{"compound": "Ta₂AlC MAX phase", "space_group": "P6₃/mmc", "system": "-2.4% biaxial strain in the (10-10) plane", "method": "DFT (r2SCAN)", "lowest optical phonon frequency at Γ (imaginary shown as negative) [cm⁻¹]": 70.78}
{"compound": "N2IBrCl2", "space_group": "P-1", "method": "TASK", "remark": "doubtful", "electron band mass [mₑ]": 2.58}
{"compound": "CsHgF", "space_group": "P4/nmm", "method": "PET-MAD-S 1.6 (machine-learned potential)", "heat of formation [eV/atom]": -1.84}
{"compound": "Sr₂OIBr", "space_group": "Ima2", "method": "vdW-DF-cx", "theoretical band gap [eV]": 3.57}
{"compound": "CsK₃Au₂As₂", "space_group": "Pm", "method": "r²SCAN50", "theoretical direct band gap [eV]": 3.446}
{"compound": "ScGa₃Al₂N₆", "space_group": "P-4m2", "method": "DFT (PBEsol)", "mean long-wavelength refractive index": 2.391, "refractive index difference ne − no": 0.004}
{"compound": "In₆BiSb₂Te₂Se", "space_group": "C2/m", "method": "DFT (PBEsol)", "transverse acoustic velocity vT in polycrystalline form [km s⁻¹]": 1.768, "Debye temperature from elastic constants [K]": 194.3}
{"compound": "RbK₂InCl₄", "space_group": "P2/m", "method": "DFT (r2SCAN)", "heat of formation [eV/atom]": -1.90}
{"compound": "Ca₂RuNiGe₂", "space_group": "P-4m2", "method": "HISS", "elastic constant C33 [GPa]": 64.54, "elastic constant C44 [GPa]": 43.94, "VRH Poisson's ratio": 0.220, "speed of sound (longitudinal, polycrystalline) [km s⁻¹]": 4.887, "transverse acoustic velocity vT in polycrystalline form [km s⁻¹]": 2.928, "Debye temperature from elastic constants [K]": 358.2}
{"compound": "BeZn₂Te₃", "space_group": "Imm2", "method": "r²SCAN+D3(BJ)-ATM", "cell volume per atom [Å^3/atom]": 26.1}
{"compound": "hexagonal La₂O₃", "method": "DFT (r2SCAN)", "remark": "without LO-TO splitting", "highest Γ-point phonon frequency [cm⁻¹]": 442, "experiment": "highest zone-centre phonon = 408 cm⁻¹ (single crystal, Raman spectroscopy)"}
{"compound": "Hg₃Zn₅S₅Se₃", "space_group": "P3m1", "method": "DFT (PBEsol)", "remark": "without LO-TO splitting", "highest Γ-point phonon frequency [cm⁻¹]": 323}
{"compound": "HfZr₃C₄", "space_group": "I4/mmm", "method": "PET-OMAD-S (machine-learned potential)", "cell volume per atom [Å^3/atom]": 12.6}
{"compound": "MnSiAl", "space_group": "P4₂/mmc", "method": "SevenNet-l3i5 (machine-learned potential)", "cell volume per atom [Å^3/atom]": 14.9}
{"compound": "Pd₂AgGa₂", "space_group": "P-3m1", "method": "hybrid DFT (HSE06)", "lowest optical phonon frequency at Γ (imaginary shown as negative) [cm⁻¹]": 77.60}
{"compound": "Na2LaSbTe4", "space_group": "P2/m", "method": "PET-OMat-S (machine-learned potential)", "lowest optical phonon frequency at Γ (imaginary shown as negative) [cm⁻¹]": 32.72}